DFT results

crystal, symmetry, case, observed, theory, result
SrBaNa2B2O6, "Cm, #8", -1% biaxial strain in the (100) plane, -, HSE06, length of lattice vector a 9.447 Å; unit-cell edge length b 5.432 Å; lattice parameter c 6.099 Å; density 4.195 g/cm3; mean nearest-neighbour distance 1.747 Å; shortest center-to-vertex distance in the Ba coordination polyhedron 2.707 Å
CaO2, "I4/mmm, #139", at 4 GPa, "CaO2 (tetragonal, I4/mmm) at ambient pressure: refractive index = 1.895 (at 589 nm)", HSE06+BSE, binding energy Eb of the lowest-energy direct exciton 1.694 eV; 589 nm refractive index with excitonic contributions included 1.899
Mn6ZnSiN2, P4/mmm, -, -, HSE06, calculated band gap Eg 0.00 eV
Zr3TiO8, P-43m, -, -, HSE06, calculated min. direct gap 5.214 eV
Mn2GdSi2, "I4/mmm, #139", +0.8% biaxial strain in the (001) plane, -, PBEsol, strain perpendicular to the (001) plane -0.683 %
Rb2SiH6, "Fm-3m, #225", -, -, HSE06, average volume per atom 15.0 A^3/atom
monoclinic Y2O3, C2/m, -, Y2O3 (Ia-3): volume = 14.81 Å³/atom (diffraction), MS1, average volume per atom 13.9 A^3/atom
Mn6MgSe5Te2, "R3m, #160", -, -, PET-OMat-S (machine-learned potential), lowest q = 0 optical phonon frequency ν_opt (minus sign if imaginary) 19.27 cm-1